DFT results

## rock salt LiBr
RPBE results
lattice parameter along the a axis: 5.625 Å
measured: a = 5.501 Å (NaCl structure, 299 K)

## MoI2 (Cmce)
PBE+D3 results
lattice parameter along the a axis: 15.589 Å
unit-cell parameter b: 12.528 Å
lattice parameter c: 12.523 Å
measured: a = 15.803, b = 12.562, c = 12.562 Å (diffraction, on the paper's own axes)

## Re3B (Cmcm)
HSEsol results
lattice parameter along the a axis: 2.872 Å
unit-cell parameter b: 9.269 Å
lattice parameter c: 7.218 Å
measured: a = 2.89, b = 9.313, c = 7.258 Å (diffraction, on the paper's own axes)

## OsSe2 (Pa-3)
B3LYP results
lattice parameter along the a axis: 6.052 Å
measured: a = 5.94 Å (C2 (pyrite type), diffraction)